| Compound | Symmetry | Theory | Remark | Result | measured |
|---|---|---|---|---|---|
| Sc6GeTe5 | C2/m | r2SCAN | - | mean Bader basin volume (Sc) 12.5 Å³; mean Bader basin volume (Ge) 32.8 Å³; mean Bader basin volume (Te) 38.2 Å³ | - |
| Ba7Ge(BO3)6 | R-3 | HSE06 | - | computed band gap 5.78 eV | - |
| VCrMn2 | P4/mmm | r2SCAN | - | electrons per atom (filled shells, V 3d) 4.0; band centre from the Fermi level (filled shells, V 3d) -1.90 eV; electrons per atom (filled shells, Cr 3d) 5.0; band centre from the Fermi level (filled shells, Cr 3d) -2.74 eV; electrons per atom (filled shells, Mn 3d) 5.7; band centre from the Fermi level (filled shells, Mn 3d) -3.04 eV | - |
| Ag3CdCl6 | P2_1/c | r2SCAN | - | volume 23.1 Å³/atom | - |
| Ti2V2O7 | C2/m | r2SCAN+U | - | gap slope with pressure 4.8 meV/GPa; computed gap slope with log volume -0.67 eV; computed least direct gap slope with log volume -0.31 eV; log moment slope with log volume 0.12; hydrostatic bulk modulus 138 GPa | - |
| Cs2LiCeI6 | Fm-3m | r2SCAN+U | - | mean Bader basin volume (Cs) 45.0 Å³; mean Bader basin volume (Li) 4.3 Å³; mean Bader basin volume (Ce) 21.9 Å³; mean Bader basin volume (I) 55.6 Å³ | - |
| CaCO3 | Ama2 | r2SCAN shifted to the HSE06 gap | - | refractive index at long wavelengths 1.62; electronic permittivity 2.63; refractive index at 589 nm 1.64; birefringence at long wavelengths 0.165; birefringence at 589 nm 0.172; Abbe number 64 | CaCO3 (R-3c): electronic permittivity 2.17 (along c, infrared reflectance), size of the birefringence 0.172 (chalk pigment); CaCO3 (calcite): refractive index 1.658 (at 589 nm, one index of a birefringent crystal) |
| Cs4NaPa3Se8 | R-3m | r2SCAN+rVV10 | - | nearest neighbours (Pa–Se) 2.89 Å; nearest neighbours (Na–Se) 3.03 Å; nearest neighbours (Cs–Se) 3.52 Å | - |
| BaIrAuGa2 | P4/mmm | r2SCAN | - | plasma frequency 2.83 eV; rms Fermi velocity 4.84 ×10⁵ m/s; resistivity times mean free path 36.9 ×10⁻¹⁶ Ω m²; lowest plasma frequency 2.12 eV; highest plasma frequency 3.13 eV; resistivity times mean free path along best axis 32.1 ×10⁻¹⁶ Ω m² | - |
| C13H11Cl2NO2S | P-1 | r2SCAN+rVV10 | - | bulk modulus 12 GPa | - |
| Zr3Cu4Si2 | P-62m | r2SCAN | - | plasma frequency 2.13 eV; rms Fermi velocity 2.57 ×10⁵ m/s; resistivity times mean free path 31.1 ×10⁻¹⁶ Ω m²; lowest plasma frequency 2.04 eV; highest plasma frequency 2.30 eV; resistivity times mean free path along best axis 29.5 ×10⁻¹⁶ Ω m² | - |
| Zn2SiF8 | C2/m | r2SCAN | - | volume 10.8 Å³/atom | - |
| Hf6PdGa2 | P-62m | r2SCAN | - | mean Bader basin volume (Hf) 18.1 Å³; mean Bader basin volume (Pd) 23.8 Å³; mean Bader basin volume (Ga) 22.9 Å³ | - |
| LaGaZrO5 | C2/c | r2SCAN | - | electron density of states mass 0.63 m_e; effective density of conduction states at 300 K 1.3e+19 per cm³; distance to the next conduction band 0.21 eV; hole mass 2.6 m_e; hole density of states mass 5.3 m_e; effective density of valence states at 300 K 3.1e+20 per cm³ | - |
| Hf6TaSn | Pm-3 | r2SCAN | - | states at the Fermi level per eV per atom of its element (Hf 5d) 1.22; states at the Fermi level per eV per atom of its element (Ta 5d) 0.77; states at the Fermi level per eV per atom of its element (Sn 5s) 0.026; states at the Fermi level per eV per atom of its element (Sn 5p) 0.22 | - |
| Zr3B4 | Immm | r2SCAN | - | energy of formation -0.87 eV/atom | - |
| Hf2NiPdSn2 | Pm | r2SCAN | - | volume 19.9 Å³/atom | - |
| CaLaCuSi3 | Fmmm | r2SCAN | - | field gradient's asymmetry (Cu) 0.11; quadrupole coupling size (Cu) 23.1 MHz; highest NQR line (Cu) 11.6 MHz | - |
| Aurivillius-phase SrBi2Ta2O9 | Cmc2_1 | r2SCAN | - | gap slope with pressure 0.4 meV/GPa; computed gap slope with log volume -0.03 eV; hydrostatic bulk modulus 83.2 GPa | - |
| Y4Ga2O9 | P21/c | r2SCAN | - | computed band gap 4.28 eV | - |
| Eu2SBr2 | R-3m | r2SCAN+rVV10 | - | mean electron mass 0.64 m_e | - |
| C7H5O2Cl | P2_1 | r2SCAN+rVV10 | - | electrons per atom (filled shells, Cl 3p) 5.1; band centre from the valence band top (filled shells, Cl 3p) -3.19 eV | - |
| Rb4TeI7 | C2/m | r2SCAN+rVV10 | - | nearest neighbours (Te–I) 2.96 Å; nearest neighbours (I–I) 3.08 Å; nearest neighbours (Rb–I) 3.51 Å | - |
| Sc3FePd2 | P4/mmm | r2SCAN | - | interband ε2 (3 eV) 7.6; interband ε2 (5 eV) 11 | - |
| Zn3In2O6 | R3m | HSE06 | - | computed band gap 2.23 eV | Zn3In2O6 (lamellar, wurtzite-type ZnO slabs interspersed with InO3 lamella, R-3m): band gap 2.6 eV |
| Sc2Ir3Si | R-3m | r2SCAN | - | colour CIELAB (L*) 80; colour CIELAB (a*) 0.00; colour CIELAB (b*) 0.00; colour CIELAB (C*) 0.00 | - |
| Nb2FeNi9 | P4/mmm | r2SCAN | - | volume 11.7 Å³/atom | - |
| K3YAc2S6 | C2/m | r2SCAN+rVV10 | - | field gradient Vzz (Y) 1.25 ×10²¹ V/m²; field gradient's asymmetry (Y) 0.26; field gradient Vzz (Ac) 16.1 ×10²¹ V/m²; field gradient's asymmetry (Ac) 0.03 | - |
| BaSrGa | I4mm | r2SCAN+rVV10 | metallic, and in good metals electrons carry most of the heat | bulk over shear modulus 1.54; longitudinal sound speed 2.89 km/s; transverse sound speed 1.71 km/s; mean sound speed 1.89 km/s; Debye temperature 165 K; minimum lattice thermal conductivity 0.30 W/(m K) | - |
| C5H9FN2O3 | P2_12_12_1 | r2SCAN+SOC | - | valence spin splitting 2 meV; conduction spin splitting 0.00 meV | - |
| Rb3K3CrCl8 | C2/m | r2SCAN+U+rVV10 | - | electron mass (along b) 5.3 m_e; electron mass (along c) 8.5 m_e | - |
| Zr8ON2 | C2/m | r2SCAN | - | interband ε2 (0.5 eV) 51; interband ε2 (0.75 eV) 44; interband ε2 (1 eV) 32; interband ε2 (1.25 eV) 27; interband ε2 (1.5 eV) 23; interband ε2 (2 eV) 20 | - |